PBE gives monoclinic In3AsSb2 in Cm (P1 chemical order, 50% hetero-pairs) a crystal density of 5.373 g cm⁻³, an avg. NN distance r_NN of 2.759 Å, a lattice constant a of 7.941 Å, a b-axis length of 13.76 Å, a unit cell dimension c of 7.955 Å and a β angle of the conventional unit cell of 109.4 deg.
LDA predicts that monoclinic YInGa4Al2N8 in Pm ([100] axis strained uniaxially by -1.2%) has a direction-averaged hole mass m_h (harmonic mean) of 0.885 m_e.
PBE gives tetragonal SnSb in P4/mmm (remark: doubtful) an average band velocity magnitude at E_F of 11.35 10⁵ m/s.
r2SCAN predicts that cubic BiNi6PO12 in F-43m has a largest atomic spin magnetic moment of 1.480 μ_B.
LDA predicts that 10H-ZnS (-1.6% (0001) biaxial strain) has a direction-averaged hole mass m_h (harmonic mean) of 0.418 m_e. In the lab, unstrained ZnS (phase not stated) shows a hole mass of 0.59 m_e.
GW (G₀W₀@PBE) predicts that Ga2PAs in P-4m2 (-0.5% biaxial strain in the (100) plane) has a calculated bandgap energy of 1.78 eV. In the lab, unstrained Ga2PAs (alloy, F-43m) shows a band gap of 2.0 eV (300 K).
PET-OMat-S (machine-learned potential) gives monoclinic TiW3 in C2/m ([010] axis strained uniaxially by -1%) an energy difference ΔE with respect to the unstrained lattice of 1.092 meV/atom and a uniaxial normal stress (compression negative) of -2.165 GPa.
PET-MAD-S 1.6 (machine-learned potential) gives InGaAlP3 in P3m1 (remark: without LO-TO splitting) a highest phonon wavenumber at q = 0 (without LO–TO splitting) of 433 cm-1.
GFN1-xTB (tight binding) gives wurtzite GaAs in P63mc an atomic volume of 24.1 Å³ per atom. Experiment gives GaAs (F-43m) a volume of 22.59 Å³/atom (diffraction).
bond-order (force field) gives Cd3SeTe2 in P3m1 (-3.6% uniaxial strain along [0001]) an atomic volume of 31.2 Å³ per atom.
r2SCAN gives a 2D slab of GaTe a calculated smallest valence-to-conduction band gap at the same k-point of 2.243 eV.
RPBE gives orthorhombic ordered Hf0.2Ti0.8N in Immm an electronic density of states near the Fermi level (within about 0.2 eV) of 0.421 states/eV per atom.
PBE gives Al2GaP3 in Cc an energy relative to the ordered Imm2 structure of -0.044 meV/atom.
PBEsol0 predicts that Cd2Ti2P3Cl3 in C2/m (at 1.5 GPa) has a calculated smallest valence-to-conduction band gap at the same k-point of 1.856 eV.
PET-OMat-S+D3(BJ) (machine-learned potential) gives hexagonal AlBNAs in P-6m2 a formation energy from the elements of -0.17 eV/atom.
PBEsol predicts that trigonal In2GaAs3 in P3m1 has a G_Hill of 29.41 GPa, an E_Hill of 75.60 GPa, a stiffness matrix element C11 of 101.6 GPa, a stiffness matrix element C12 of 38.40 GPa, a stiffness matrix element C13 of 33.36 GPa and a stiffness matrix element C33 of 115.0 GPa.
r2SCAN predicts that tetragonal SnS2 in I-42d (remark: doubtful: it includes the strain energy of another functional's geometry) has a formation energy from the elements of -0.42 eV/atom. As measured, SnS2 (P-3m1) has a formation enthalpy of -154 kJ/mol (298 K).
SevenNet-l3i5 (machine-learned potential) predicts that trigonal CoPt2Al in P3m1 (pressure: 10 GPa) has an atomic volume of 13.8 Å³ per atom.
r2SCAN gives GeSi3O8 in Cmmm (remark: doubtful: it includes the strain energy of another functional's geometry) an energy relative to the ordered Immm structure of -2.810 meV/atom.
TASK predicts that trigonal ZrSn3Se8 in P-3m1 ([1-100] axis strained uniaxially by +3%) has a calculated bandgap energy of 0.31 eV.
PBE gives monoclinic CoNiSi4 in C2/m ([001] axis strained uniaxially by +3%) a first-shell Si bond distance (max.) of 2.830 Å and a mean transverse strain ε_trans of -0.833 %.
PBEsol gives tetragonal VMoZn6 in P4/mmm a lattice constant a of 3.771 Å, a unit cell dimension c of 7.571 Å, a crystal density of 8.317 g cm⁻³, an avg. NN distance r_NN of 2.652 Å, a shortest V–X distance (X in the first shell) of 2.647 Å and a first-shell V bond distance (max.) of 2.666 Å.
PBE gives monoclinic TaNb2V3N6 in Pm ([010] axis strained uniaxially by -1%) a calculated bandgap energy of 0.00 eV.
PET-OMAD-S+D3(BJ) (machine-learned potential) predicts that zinc-blende CdTe ([111] axis strained uniaxially by +1%) has an energy difference ΔE with respect to the unstrained lattice of 0.492 meV/atom and a uniaxial normal stress (compression negative) of 0.484 GPa.
PBEsol predicts that Cu2O in Pn-3m (-0.75% biaxial strain in the (001) plane) has a calculated bandgap energy of 0.54 eV. In experiments on unstrained Cu2O (Pn-3m), the band gap is 2.2 eV (0 K).
LDA predicts that rhombohedral HfZr2Nb2N5 in R3m has an electronic density of states near the Fermi level (within about 0.2 eV) of 0.369 states/eV per atom.
SevenNet-l3i5 (machine-learned potential) predicts that InCuO in Cmme (remark: doubtful: it relaxed to a cell whose proportions differ from the given one's by over 8%; without LO-TO splitting) has a highest phonon wavenumber at q = 0 (without LO–TO splitting) of 573 cm-1.
HSE03 gives cubic ZrPtSi in F-43m (-0.5% (001) biaxial strain) a calculated bandgap energy of 1.55 eV.
PBE predicts that orthorhombic ordered In0.2Ga0.8P in Imm2 ([100] axis strained uniaxially by +4.5%) has a calculated smallest valence-to-conduction band gap at the same k-point of 0.960 eV.
PBE gives tetragonal CaOsO3 in I4/mcm ([110] axis strained uniaxially by +0.75%) an atomic volume of 12.1 Å³ per atom.
GLLB-SC predicts that ReSSe in P-1 (-2% biaxial strain in the (001) plane) has a calculated bandgap energy of 1.60 eV. Experiment gives unstrained ReSSe (alloy, P-1) an optical gap of 1.39 eV (exciton peak in optical absorption).
GFN1-xTB (tight binding) predicts that VN in P63/mmc (+1% biaxial strain in the (0001) plane) has a lowest optical-branch frequency at the BZ center (negative for an imaginary mode) of 185.7 cm-1.